Simulation summary

* N3 Rh1 Sr3 (0001) in P63/m, slab thickness = 5.3 Å: r²SCAN work function 2.68 eV
* Cd4 S1 Se1 Te2 in Cm: r²SCAN mean electron mass 0.10 electron masses
* Co1 Te1 in P4/nmm, Fe-on-Co substitution, substitution level 1/16: r²SCAN+rVV10 lattice constant a 3.708 Å, lattice constant c 6.435 Å, mean distance from the doped site to its 8 nearest neighbours 2.604 Å, change in volume per atom 6.321 %
* Nb5 Ru3 (110) in P4/mmm, slab thickness = 6.7 Å: r²SCAN+SOC calculated band gap 0.00 eV
* TaWS4 in Pmma: r²SCAN+rVV10 density of states within about 0.4 eV of the Fermi level 0.398 states/eV per atom
* Mo1 Nb2 W8 (001) in C2/m, slab thickness = 13.7 Å: r²SCAN density of states within about 0.2 eV of the Fermi level 0.694 states/eV per atom
* C1 Mg1 N2 in R-3m, Mo-on-Mg substitution, substitution level 1/13: PBEsol+SOC net spin moment of the cell 1.997 μB, largest spin moment on one atom 1.650 μB, largest orbital moment on one atom, in size 0.204 μB
* Co8 Mo1 in I4/mmm: GGA-PBEsol net moment 0.99 μB per atom
* SrPdZnGe2 in I-4m2: GGA-PBEsol elastic constant C33 136.0 GPa, elastic constant C44 37.37 GPa, Poisson's ratio (Hill average) 0.302, longitudinal speed of sound in a polycrystal 4.286 km/s, transverse speed of sound in a polycrystal 2.284 km/s, elastic Debye temperature 283.3 K
* In1 Mg1 Sr3 in Cmcm: LDA (remark: doubtful: it includes the strain energy of another functional's geometry) energy of formation -0.23 eV per atom
* Cl6 K2 S1 in Fm-3m, Se-on-Cl substitution, substitution level 1/24: HSE calculated widest gap near the Fermi level 1.406 eV, calculated gap between filled and empty levels 0.947 eV, net spin moment of the cell 1 μB, largest spin moment on one atom 0.526 μB
* Th3P4-type Hf3N4, Pt-on-Hf substitution, substitution level 1/12: mBEEF calculated widest gap near the Fermi level 0.864 eV, calculated gap between filled and empty levels 0.864 eV [experimental value: undoped Hf3N4 (I-43d): band gap 2.05 eV (soft X-ray absorption and emission spectroscopy)]
* La5 N1 O2 S4 in C2/m: M05 calculated band gap 3.33 eV
* Hf1 O7 Si2 V1 in C2, N-on-O substitution (site 1 of 4), substitution level 1/21: r²SCAN lattice constant a 6.545 Å, lattice constant b 8.393 Å, lattice constant c 4.645 Å, mean distance from the doped site to its 2 nearest neighbours 1.646 Å, change in volume per atom -2.367 %
* Ag1 Zn4 in C2/m: r²SCAN volume 14.8 Å³ per atom
* Zr6PdTe2 in P-62m, (10-10) surface, 13.3 Å film: r²SCAN+SOC density of states within about 0.2 eV of the Fermi level 0.985 states/eV per atom